First-principles data

## HgMgSe2 (Pmn21, No. 31)
PET-OMAD-S (machine-learned potential) results
volume: 27 Å³/atom

## GaZn2Hf5 (I4/mmm, No. 139)
DFT-PBEsol results
remark: doubtful: it relaxed to a cell whose proportions differ from the given one's by over 8%
volume: 18 Å³/atom

## GaIn3SbAs3 (Pm, No. 6)
DFT-r2SCAN results
volume: 29 Å³/atom

## Pb3Ba (R-3m, No. 166)
DFT-r2SCAN results
volume: 34 Å³/atom

## Mg2Zn3Te5 (I-4m2)
DFT-HSE06 results
volume: 31 Å³/atom

## MgCdTe2 (Fdd2)
DFT-PBEsol results
volume: 34 Å³/atom

## CdHgS2 (Pmc21)
r2SCAN+rVV10 results
volume: 25 Å³/atom

## Ca6Sr2Si3Ge (Pm, No. 6)
N12 results
volume: 27 Å³/atom

## SnRh6Mo (P4/mmm, No. 123)
PET-MAD-S 1.6 (machine-learned potential) results
volume: 15 Å³/atom

## GaSe (Cmcm)
PET-OMat-S+D3(BJ) (machine-learned potential) results
volume: 25 Å³/atom
experimental value: GaSe (P63/mmc): volume = 24.13 Å³/atom (diffraction)

## K2CN2 (C2/m, No. 12)
PET-MAD-S 1.6 (machine-learned potential) results
volume: 18 Å³/atom

## Si3GeO8 (P21212, No. 18)
DFT-r2SCAN results
volume: 14 Å³/atom